DFT results

[GGA-PBEsol] Fe6Co2MnNi [P4mm]: formation energy per atom = 0.04 eV atom⁻¹
[MACE-MPA-0 (machine-learned potential)] RhCo2Ir9 [P4/mmm]: formation energy per atom = 0.02 eV atom⁻¹
[DFT-LDA] Hf3Fe [Pnma] (remark: doubtful: it includes the strain energy of another functional's geometry): formation energy per atom = -0.16 eV atom⁻¹
[r2SCAN meta-GGA] Fe4SnC2Se [P-6m2]: formation energy per atom = 0.34 eV atom⁻¹
[MACE-MPA-0 (machine-learned potential)] Ru4CoIr7 [C2]: formation energy per atom = 0.00 eV atom⁻¹
[PET-OMat-S (machine-learned potential)] Ta3Zr3VBi2 [P-62m]: formation energy per atom = -0.03 eV atom⁻¹
[DFT-LDA] CaRu2BPb2 [P4/mmm] (remark: doubtful: it includes the strain energy of another functional's geometry): formation energy per atom = -0.07 eV atom⁻¹
[WC] LaYSi2O7 [C2/m], C2 site ordering, fraction of unlike pairs = 67% (remark: doubtful: it includes the strain energy of another functional's geometry): formation energy per atom = -3.26 eV atom⁻¹
[r2SCAN meta-GGA] KZnCl3 [Pm-3m]: formation energy per atom = -1.69 eV atom⁻¹
[GGA-PBEsol] Rb2Ag2SnSe4 [C222]: formation energy per atom = -0.57 eV atom⁻¹
[GGA-PBEsol] LaCuAuGe2 [I-4m2]: formation energy per atom = -0.62 eV atom⁻¹
[r²SCAN+rVV10] Ta4MoS10 [R3m]: formation energy per atom = -1.23 eV atom⁻¹
[r2SCAN meta-GGA] Hg5CdS3Se3 [P3m1]: formation energy per atom = -0.30 eV atom⁻¹
[GGA-PBEsol] Ni2Cu3Au3 [P2/m]: formation energy per atom = 0.05 eV atom⁻¹
[MACE-MPA-0 (machine-learned potential)] Sc3Au4 [I4/mmm]: formation energy per atom = -0.72 eV atom⁻¹
[BLYP] MnCo7 [P-6m2] (remark: doubtful: it includes the strain energy of another functional's geometry): formation energy per atom = 0.10 eV atom⁻¹
[HSE06 hybrid DFT] SnSiO3 [P2/c] (remark: doubtful: it includes the strain energy of another functional's geometry): formation energy per atom = -2.21 eV atom⁻¹
[rSCAN] CrPt3Se8 [C2/m] (remark: doubtful: it includes the strain energy of another functional's geometry): formation energy per atom = -0.48 eV atom⁻¹
[r2SCAN meta-GGA] Li4IrAuIn2 [P-6m2]: formation energy per atom = -0.32 eV atom⁻¹
[PET-OMat-S (machine-learned potential)] HgCd2SSe2 [Imm2]: formation energy per atom = -0.47 eV atom⁻¹
[PET-OMat-S (machine-learned potential)] Rh3Ni3Ru2Al8 [P4/mmm], P4/mmm site ordering, fraction of unlike pairs = 67%: formation energy per atom = -0.82 eV atom⁻¹
[HSE06 hybrid DFT] HfZr3Mo2Si4 [Immm] (remark: doubtful: it includes the strain energy of another functional's geometry): formation energy per atom = -0.88 eV atom⁻¹
[GGA-PBEsol] Ba3V2O6 [I4/mmm]: formation energy per atom = -2.61 eV atom⁻¹
[vdW-DF] Ca2Al2Se3Te2 [P-3m1]: formation energy per atom = -1.40 eV atom⁻¹
[PET-OMat-S (machine-learned potential)] W2MnPd9 [P4/mmm]: formation energy per atom = -0.08 eV atom⁻¹
[r2SCAN meta-GGA] Hg7S2Te5 [R3m]: formation energy per atom = -0.16 eV atom⁻¹
[PET-MAD-S 1.6 (machine-learned potential)] TiIr2 [Pnma]: formation energy per atom = -0.83 eV atom⁻¹
[optPBE-vdW] V6Ga2C [I4/mmm]: formation energy per atom = -0.28 eV atom⁻¹
[PET-OMat-S (machine-learned potential)] Au5NiP [P4/mmm]: formation energy per atom = 0.15 eV atom⁻¹
[GGA-PBEsol] Mn2HfTeO8 [Cmmm], spins ferromagnetic: formation energy per atom = -1.88 eV atom⁻¹
[SevenNet-l3i5 (machine-learned potential)] Na3In3Ga2N6 [P-6]: formation energy per atom = 0.15 eV atom⁻¹
[r2SCAN meta-GGA] D022 VPt3: formation energy per atom = -0.51 eV atom⁻¹; vs measured: formation enthalpy -110 kJ/mol, or -0.284 eV/atom (direct synthesis calorimetry at 1473 K)